Computed values

Task: estimate the PBEsol result for ordered Cd₀.₆Zn₀.₄Te in Imm2, no. 44.
Answer: volume 31.5 Å³/atom

Q: What does r²SCAN give for CsKLi2Te2 in P4mm?
A: The volume is 33.6 Å³/atom.

Q: What does MACE-MPA-0 (machine-learned potential) give for Cu₄Pd in I4/m, no. 87?
A: The volume is 12.8 Å³/atom.
Experimentally, Cu4Pd (P42/m) has a volume of 12.44 Å³/atom (diffraction).

Q: What does r²SCAN give for Ta2V3C2N3 in P-6m2?
A: The volume is 9.8 Å³/atom.

Q: What does WC give for BaLaPd₂ in P4/mmm, no. 123?
A: The volume is 25.7 Å³/atom.

Task: estimate the GFN1-xTB (tight binding) result for cooperite (platinum monosulfide) (uniaxial strain ∥ [100]: +2%).
Answer: volume 18.8 Å³/atom
In experiments on unstrained PtS (P42/mmc), the volume is 18.36 Å³/atom (diffraction).

Task: estimate the PET-OMat-S (machine-learned potential) result for Au₂CoCuSn₂ in Immm, no. 71 (uniaxial strain ∥ [100]: -1.5%) (remark: not the ground state).
Answer: volume 18.1 Å³/atom

Task: estimate the PBEsol result for zincblende beryllium telluride (uniaxial strain ∥ [001]: -0.75%).
Answer: volume 22.0 Å³/atom

Task: estimate the HSE06 result for Zr4N2TeSe in P-6m2.
Answer: volume 16.6 Å³/atom

Task: estimate the r²SCAN result for ScV2N2 in Immm.
Answer: volume 11.4 Å³/atom

Q: What does HSE06 give for CaNi4O8 in R-3m?
A: The volume is 11.9 Å³/atom.

Task: estimate the rVV10 result for S₂Sb₂Se in R3̄m, no. 166.
Answer: volume 26.2 Å³/atom

Q: What does SOGGA give for Mo₆NbTaTi₄ in Cm, no. 8?
A: The volume is 15.7 Å³/atom.

Task: estimate the r2SCAN-L result for V₃W₂ in Fmmm, no. 69.
Answer: volume 14.5 Å³/atom

Task: estimate the r2SCAN+D3(BJ) result for Ga₂In₂S₃Se in Cm, no. 8 (biaxial ε_∥ = +2%, (100) plane).
Answer: volume 25.4 Å³/atom

Q: What does r²SCAN give for Al₂Cd₄NO₄P in Cm, no. 8?
A: The volume is 15.3 Å³/atom.

Q: What does LDA give for BaMg in Cmcm, no. 63?
A: The volume is 36.5 Å³/atom.

Task: estimate the PET-OMAD-S (machine-learned potential) result for Ti5Ir in P4/mmm.
Answer: volume 15.8 Å³/atom

Q: What does LDA give for H₂Se₂Sr in C2/m, no. 12?
A: The volume is 22.4 Å³/atom.

Q: What does vdW-DF2 give for V2NiPd5 in I4/mmm?
A: The volume is 15.6 Å³/atom.

Q: What does PBEsol give for BeCd₂Te₈Zn₅ in R3m, no. 160?
A: The volume is 28.7 Å³/atom.

Task: estimate the PBEsol result for HfZr3Nb2N6 in P-6m2.
Answer: volume 11.2 Å³/atom

Q: What does PBEsol give for Ga4PSb3 in P3m1?
A: The volume is 26.3 Å³/atom.

Task: estimate the B1WC result for Ca₅SrTe₆ in C2/m, no. 12.
Answer: volume 32.2 Å³/atom

Task: estimate the HSE06 result for BiGe₂InSe₅ in Cm, no. 8.
Answer: volume 26.7 Å³/atom

Q: What does PBEsol give for bismuth-I (biaxial ε_∥ = +1.6%, (112̄0) plane)?
A: The volume is 35.1 Å³/atom.
When unstrained Bi (R-3m) is measured, the volume is 35.39 Å³/atom (diffraction).

Task: estimate the PBEsol result for La3FeBi in R3m.
Answer: volume 28.0 Å³/atom

Q: What does rVV10 give for InSb₃Se₄Te₂ in R3m, no. 160?
A: The volume is 29.6 Å³/atom.

Q: What does r2SCAN+SOC give for AlGaNSb in R3m, no. 160?
A: The volume is 18.6 Å³/atom.

Task: estimate the HSE06 result for Cl₃Cs in R3̄m, no. 166.
Answer: volume 34.1 Å³/atom

Task: estimate the rVV10 result for copper(I) dicyanamide (CuC₂N₃) in Cmcm, no. 63.
Answer: volume 13.4 Å³/atom

Q: What does r2SCAN+D3(BJ) give for TiPt2Se4Te2 in P-3m1?
A: The volume is 22.9 Å³/atom.